| compound | symmetry | system | lab value | functional | calculated min. direct gap [eV] |
|---|---|---|---|---|---|
| Cu4CdZnSn2S8 | P-42m | +1% biaxial strain in the (001) plane, other dimensions held | - | HSE06 hybrid DFT | 1.061 |
| MoWS2Se2 | Cm | - | MoWS2Se2 (alloy, P63/mmc): optical gap 1.74 eV (nanostructure, UV-Vis absorbance) | GW (G0W0 from PBE) | 1.842 |
| AlGaSb2 | Pm | [010] axis strained uniaxially by -0.8% | - | HSE06@PBE | 1.153 |
| Ba4HfZrTi2O12 | Amm2 | - | - | HSE06 hybrid DFT | 3.904 |